compound & space group & case & functional & remark & result & expt. \\
\hline
NaK2Cl3 & P-3m1 & - & r2SCAN+rVV10 & - & density 2.12 g cm⁻³; formation energy with respect to competing phases 17 meV atom⁻¹; atomisation energy per atom 3.37 eV per atom & - \\
V2Y5O12 & P-1 & - & r2SCAN+U & - & density 5.07 g cm⁻³; formation energy with respect to competing phases 10 meV atom⁻¹ & - \\
PtCoF6 & R-3 & - & r2SCAN+U & - & maximum magnetic moment on an individual atom 2.64 Bohr magnetons; magnetic polarization J 0.35 T; magnetic energy difference ΔE = E_other − E_FM (lowest-energy other order) 1 meV per magnetic atom & - \\
CoV8 (11-23) surface & R-3 & - & DFT (r2SCAN) & - & vacuum work function 3.73 eV & - \\
wurtzite CdTe & - & - & a learned potential, Reuss's bound at 300 K, on a structure that the potential relaxed and DFT didn't & - & Reuss bulk modulus at 300 K from a machine-learning interatomic potential 44.4 GPa & CdTe (F-43m): bulk modulus 42.4 GPa \\
Ga2Co5Mn & P4/mmm & - & DFT (r2SCAN) & - & density 8.81 g cm⁻³; formation energy with respect to competing phases -25 meV atom⁻¹; atomisation energy per atom 4.24 eV per atom; DOS at the Fermi level 0.38 per eV per atom & - \\
Ga2AgTb (010) surface & Pnma & - & DFT (r2SCAN) & - & surface energy 1.20 J m⁻² & - \\
CaGeN & P4/nmm & (210) surface & DFT (r2SCAN) & - & vacuum work function 2.97 eV & - \\
NaKSe3 (001) surface & Cmc2_1 & - & DFT (r2SCAN) & may be polar & surface energy 0.25 J m⁻² & - \\
CaRu2As2 & I4/mmm & - & r2SCAN+rVV10 & - & density 7.29 g cm⁻³; formation energy with respect to competing phases -73 meV atom⁻¹; atomisation energy per atom 5.08 eV per atom; DOS at the Fermi level 0.27 per eV per atom & - \\
Fe7Ga & I4/mmm & - & DFT (r2SCAN) & - & maximum magnetic moment on an individual atom 2.71 Bohr magnetons; magnetic polarization J 2.18 T; magnitude of the spin polarization at the Fermi level 35 %; magnetic energy difference ΔE = E_other − E_FM (lowest-energy other order) 82 meV per magnetic atom & - \\
TiO2(B) & C2/m & - & hybrid DFT (HSE06) & - & calculated direct band gap 4.65 eV; density 3.75 g cm⁻³; formation energy with respect to competing phases -159 meV atom⁻¹ & density 3.73 g/cm³ (TiO2(B), monoclinic); TiO2 (anatase, I41/amd): smallest direct gap 3.98 eV (experiment quoted from earlier work) \\